{"compound": "Li2Pt", "space_group": "P6/mmm, No. 191", "method": "r2SCAN", "remark": "the lattice has imaginary phonons at 295 K in one or more functionals", "cell length a [Å]": 4.169, "c-axis length [Å]": 2.658, "experiment": "a = 4.186, c = 2.661 Å (diffraction)"}
{"compound": "clean Si(111)-2×2 with adatoms", "system": "gain peak (mostly the Si-H stretch of SiH bonded to four Si) in the infrared difference spectrum (after less before, reacting groups only, field normal to the surface, 20 cm-1 line width) of the step PH3(g) → PH2* + H* (at an adatom and the nearest rest atom (bare Si and bare Si)), cell area 1.5 nm²", "method": "r2SCAN+rVV10", "remark": "not checked against measurements; this method's intensities are noisy on Si and Ge, and weak ones by twofold or more; the product may have lower forms", "gain in integrated IR intensity per cell, taken as that of one line of matching height [km/mol]": 50}
{"compound": "clean (100)-oriented TiN surface", "system": "reaction Mo(NtBu)2(NMe2)2 → Mo(NtBu)2(NMe2)* + NMe2* (Mo(NtBu)2(NMe2)2 = bis(tert-butylimido)bis(dimethylamido)molybdenum) at a full inhibitor layer of butanal (bound by butanal → C4H7O* + ½ H2; 5.6 per nm²), less one molecule per cell,, 1.78 nm² supercell", "method": "r2SCAN+rVV10", "remark": "not checked against measurements; an unconfirmed saddle", "energy of the transition state with respect to the separated reactants [eV]": 1.33, "activation barrier from the adsorbed state [eV]": 2.16, "inhibitor-induced shift in transition-state energy (inhibited minus uninhibited surface, each at its best site) [eV]": 4.35}
{"compound": "non-crystalline Al2O3 with 7.2 surface OH groups per square nanometer", "system": "Mo(CO)6 adsorbed on a full inhibitor layer of 1-octanethiol (bound by OctSH + OH* → C8H17S* + H2O; 4.5 per nm²), 1.11 nm² supercell", "method": "rev-vdW-DF2//r2SCAN+rVV10", "remark": "not checked against measurements; one patch of a glass that a learned potential made; the slab has a lower form", "energy change on adsorption of the intact molecule (negative if bound) [eV]": -0.35}
{"compound": "reduced-density amorphous InGaZnO4 (ρ = 5.24 g cm⁻³)", "system": "O atom (bonded to 3 Ga at 1.85 to 1.91 Å), quenched, defect-free, sample ID 1", "method": "r2SCAN with semicore states", "remark": "such values missed their lab check; a learned potential made the glass", "¹⁷O quadrupole coupling constant (C_Q) [MHz]": 5.00}
{"compound": "Mo in place of one Si atom 0.6 Å below the Si-terminated C54-TiSi2(111) surface", "system": "axes a < b < c", "method": "RPBE on rescaled rev-vdW-DF2 geometries", "remark": "the same calculation in rev-vdW-DF2 missed its lab check on pure metals; the clean surface is partly reconstructed", "substitutional energy of Mo at the Si site (μ_Mo and μ_Si from the pure solids) [eV]": 2.07, "energy of the impurity at this site relative to the same kind of site 4.4 Å deep (negative means more stable here) [eV]": 0.51}
{"compound": "non-crystalline HfO2 with 6.7 surface OH groups per square nanometer", "system": "reaction O-[C3H7Cl2Si]* + HfCp(NMe2)3 → O-Hf(C5H5)(NMe2)2* + [C3H7Cl2Si]NMe2* (HfCp(NMe2)3 = (cyclopentadienyl)tris(dimethylamido)hafnium) at a full inhibitor layer of trichloro(propyl)silane (bound by Si(nPr)Cl3 + H* → SiC3H7Cl2* + HCl; 2.5 per nm²), less one molecule per cell,, 1.19 nm² supercell", "method": "rev-vdW-DF2//r2SCAN+rVV10", "remark": "not checked against measurements; one patch of a glass that a learned potential made; other bonds change too", "energy change of reaction from isolated reactants to adsorbed products [eV]": -0.60}
{"compound": "formation of Si(OH)2(OSiH3)(OP(O)(OH)2) and SiH3(OH) from H3PO4 and Si(OH)2(OSiH3)2 in water", "system": "in pure water, 1 M undissociated molecules, continuum solvation only", "method": "r2SCAN-D4/SMD//B3LYP-D4", "remark": "checked against only a few measurements", "Gibbs free energy of reaction at 25 °C [kJ/mol]": 15.2}
{"compound": "gallium(III) nitride", "system": "nitrogen-on-gallium antisite, spin magnetic moments of 0 and 1 μB in charge states 0 and -1, respectively, metastable in charge state 0", "method": "DD-r2SCAN", "(0/-1) acceptor level above the valence band [eV]": 2.34, "(0/-1) acceptor level below the conduction band [eV]": 1.35}
{"compound": "interstitial hydrogen near the interfaces of SiO2 on the polar basal faces of 4H-SiC", "system": "2.0 Å into the amorphous SiO2 from interface 2, the C face, (000-1), of 4H-SiC against SiO2, bonded to 1 O at charge +1, bonded to 1 C at charge -1, Fermi level at the VBM of 4H-SiC, against H2 molecules", "method": "r2SCAN", "remark": "one site in one model; its depth differs with its charge; not checked against measurements", "defect formation energy E_f for q = -1 [eV]": 1.40}
{"compound": "an O vacancy in amorphous In-Ga-Zn oxide (In:Ga:Zn = 1:4:1)", "system": "174-atom sample no. 7, Fermi level at the conduction band minimum, against ½O2", "method": "DD-PBE0", "remark": "a learned potential made the glass; not checked against measurements", "formation energy of the most favorable site in the +2 charge state [eV]": 3.97, "formation energy of the most favorable site in the 0 charge state [eV]": 2.95}
{"compound": "(10-10) surface of AlN with one NH2 group bound to each outermost aluminum atom and one hydrogen atom to each outermost nitrogen atom", "system": "surface N atom (bonded to 3 Al, and to Al of the adsorbate; 1.7 Å below the adsorbate-free surface's top heavy atom) beside the adsorbed product of the step N-AlMe(OiPr)* + NH3 → N-Al(NH2)(OiPr)* + CH4 (earlier: AlMe2(OiPr) monomer binds at N-H and loses Me as CH4), θ = 1.08 nm⁻²", "method": "HSE06 ΔSCF on r2SCAN+rVV10 geometries", "remark": "its lab check passed, but had no case like this; the product may have lower forms", "N 1s core-level binding energy (CLBE, from the surface's pre-adsorption vacuum level, aligned to one measured peak) [eV]": 401.06, "nitrogen 1s core-electron binding energy shift (ΔCEBE) from the same level in the substrate [eV]": 0.12}